DFT results

## LiS$_8$ [P$\bar{1}$, #2], P = 1.5 GPa
SCAN+rVV10 results
V/N: 19.7 A^3/atom

## Hf$_2$Zr$_4$Ni$_5$Ru [I4mm, #107]
SevenNet-l3i5 (machine-learned potential) results
V/N: 16.7 A^3/atom

## NaBaAs [F-43m], on the lattice of NaBaSb
SCAN0 results
calculated band gap: 2.02 eV

## Co$_4$HfTaSi$_4$ [Cmmm, #65]
mBEEF results
density of states within about 0.2 eV of the Fermi energy: 0.376 states/eV per atom

## CaGeBr$_4$ [C2/m, #12]
vdW-DF2 results
min. optical phonon freq. at Γ (imag. as negative): -45.30 cm^-1

## Mo$_4$S$_3$SeTe$_4$ [P3m1, #156], ε$_{biax}$ = +0.8% in the (0001) plane
r2SCAN+rVV10 results
remark: without LO-TO splitting
highest phonon wavenumber at q = 0 (without LO–TO splitting): 427 cm^-1

## Mg$_6$RuIn$_2$ [P$\bar{6}$2m, #189]
MACE-MPA-0 (machine-learned potential) results
formation energy from the elements: -0.09 eV/atom

## NaIn$_2$I$_3$ [Immm, #71], ε$_{biax}$ = -3% in the (010) plane
DFT-LDA results
calculated band gap: 0.98 eV

## Sc2InAl2N5 [C2/m]
GGA-PBEsol results
ε(0): 38.9

## NaBiSn$_2$O$_6$ [R3, #146]
GGA-PBEsol results
elastic constant C$_{13}$: 73.59 GPa
elastic constant C$_{33}$: 177.2 GPa
elastic constant C$_{44}$: 65.97 GPa
ν$_{VRH}$: 0.282
aggregate compressional wave velocity V$_P$: 5.398 km s⁻¹
polycrystalline shear wave velocity: 2.972 km s⁻¹

## Ag$_2$Cu$_3$Al$_3$ [R32, #155], constrained to the Ag$_2$Zn$_3$Al$_3$ lattice
HSE06 hybrid DFT results
calculated band gap: 0.00 eV

## Ti$_2$SnO$_6$ [P$\bar{3}$1m, #162]
r2SCAN meta-GGA results
formation energy from the elements: -2.80 eV/atom

## Mg$_5$S$_4$Se [R3m, #160]
r2SCAN meta-GGA results
V/N: 23.4 A^3/atom

## CdHgS$_2$ [Cm, #8]
r2SCAN meta-GGA results
calculated E$_g$^dir: 0.613 eV

## magnesium gallium selenide [R$\bar{3}$m, #166], constrained to the MgAl$_2$Se$_4$ lattice
HSE06+D3 results
min. optical phonon freq. at Γ (imag. as negative): 32.78 cm^-1

## YScIn$_2$N$_4$ [I4/mmm, #139], P = 4 GPa
HSE06 hybrid DFT results
calculated E$_g$^dir: 1.408 eV

## CuAgZnTiS$_4$ [I$\bar{4}$, #82]
GGA-PBEsol results
min. optical phonon freq. at Γ (imag. as negative): 53.19 cm^-1

## 2-manganese tetraphosphide, ε$_{biax}$ = -1% in the (010) plane
r2SCAN meta-GGA results
V/N: 14.3 A^3/atom
experimental value: unstrained MnP4 (P-1): volume = 14.61 Å³/atom (diffraction)

## Ca$_3$InO [Pm$\bar{3}$m, #221]
MACE-MPA-0 (machine-learned potential) results
bulk elastic modulus: 50 GPa

## calcium indate [P2$_1$/m, #11]
HSE06 hybrid DFT results
m$_e$*: 0.33 m₀

## NbNi2 [Immm]
r2SCAN meta-GGA results
density of states within about 0.2 eV of the Fermi energy: 0.700 states/eV per atom
Fermi velocity averaged over the Fermi surface: 3.957 10⁵ m/s
ħω_p (directional average): 5.156 eV
(ρλ)_avg over directions: 8.520 10⁻¹⁶ Ω m²

## SrTa$_2$S$_4$O$_2$ [C2, #5]
r2SCAN+D3(BJ) results
remark: doubtful: it includes the strain energy of another functional's geometry
formation energy from the elements: -2.07 eV/atom

## MgAgF$_4$ [P2$_1$/c, #14]
SevenNet-l3i5 (machine-learned potential) results
remark: doubtful: the cell is unstable against strain in DFT
bulk elastic modulus: 62 GPa

## wurtzite boron phosphide, -1.6% [0001] uniaxial strain
DFT-LDA results
V/N: 11.2 A^3/atom
experimental value: unstrained BP (F-43m): volume = 11.68 Å³/atom (diffraction)